{"formula": "In3GaAlAs5", "sg": "#160", "xc": "MACE-MPA-0+D3(BJ) (machine-learned potential)", "wavenumber of the lowest-lying optical phonon at the Brillouin zone centre (negative if imaginary) [1/cm]": 31.13}
{"formula": "CuHfTiBi3", "sg": "Pmm2", "case": "+6.75% shear strain between [001] and [100]", "xc": "DFT-PBEsol", "near-Fermi-level density of states (DOS, window half-width ≈ 0.2 eV) [states/eV per atom]": 0.663, "elastic strain energy [meV per atom]": 8.604, "shear stress τ [GPa]": 1.806}
{"formula": "NbWS2Se2", "sg": "#187", "xc": "PBE+D3(BJ)", "length of lattice vector a [angstrom]": 3.273, "lattice parameter c [angstrom]": 12.39, "mass per unit volume [g/cm^3]": 7.207, "⟨dNN⟩ [angstrom]": 2.500, "shortest bond length from S to its first coordination sphere [angstrom]": 2.434, "maximum distance from S to its first-shell neighbors [angstrom]": 2.434}
{"formula": "zinc-blende CuCl", "sg": "#216", "case": "+4.5% uniaxial strain parallel to [110]", "experiment": "unstrained CuCl (F-43m): band gap = 3.4 eV (0 K)", "xc": "GW (G0W0@PBE)", "theoretical minimum vertical band gap [eV]": 1.401}
{"formula": "LaScTa2O8", "sg": "#3", "xc": "DFT-r2SCAN", "remark": "doubtful", "CBM effective mass [mₑ]": 2.55}
{"formula": "AlF3", "sg": "#221", "experiment": "AlF3 (R-3c): volume = 10.90 Å³/atom (diffraction)", "xc": "DFT-PBE", "mean atomic volume [Å³/atom]": 12.2}
{"formula": "Ni3Cu3Sn2", "sg": "R-3m", "xc": "DFT-PBE", "length of lattice vector a [angstrom]": 4.248, "lattice parameter c [angstrom]": 21.08, "mass per unit volume [g/cm^3]": 9.133, "⟨dNN⟩ [angstrom]": 2.588, "shortest bond length from Sn to its first coordination sphere [angstrom]": 2.581, "maximum distance from Sn to its first-shell neighbors [angstrom]": 3.054}
{"formula": "baddeleyite-type HfO2", "experiment": "band gap = 5.8 eV (monoclinic)", "xc": "optB86b-vdW", "theoretical energy gap [eV]": 3.98}
{"formula": "spinel CdAl2S4", "xc": "revPBE+D3(BJ)", "Hill shear modulus [GPa]": 31.55, "Young's modulus (Voigt–Reuss–Hill average) [GPa]": 84.69, "elastic stiffness constant C11 [GPa]": 107.5, "elastic stiffness constant C12 [GPa]": 80.44, "elastic stiffness constant C44 [GPa]": 55.01}
{"formula": "LiSc", "sg": "#129", "case": "ordering with P4/nmm symmetry, 50% of pairs unlike", "xc": "DFT-PBEsol", "mass per unit volume [g/cm^3]": 2.075, "⟨dNN⟩ [angstrom]": 2.922, "length of lattice vector a [angstrom]": 3.356, "lattice parameter c [angstrom]": 14.75}
{"formula": "MgCu2O3", "sg": "P3m1", "xc": "DFT-PBE", "remark": "doubtful", "near-Fermi-level density of states (DOS, window half-width ≈ 0.4 eV) [states/eV per atom]": 0.841, "degree of spin polarisation around EF [%]": -16.04}
{"formula": "IrCu2", "sg": "#139", "xc": "PET-OMat-S (machine-learned potential)", "formation energy per atom [eV/atom]": 0.14}